Simulation summary

NaLiAg2Cl4 (Pmm2, no. 25); DFT (PBEsol); ε∞ (isotropic average): 3.885; polarization-averaged long-wavelength refractive index: 1.971
orthorhombic NiGe; DFT (PBEsol); unit-cell edge length a: 5.323 angstrom; b-axis length: 3.426 angstrom; c lattice constant: 5.742 angstrom; ρ_calc: 8.330 g cm⁻³; mean nearest-neighbour distance: 2.323 angstrom; minimum interatomic distance: 2.323 angstrom; vs lab value: a = 5.381, b = 3.428, c = 5.811 Å (diffraction, on the paper's own axes)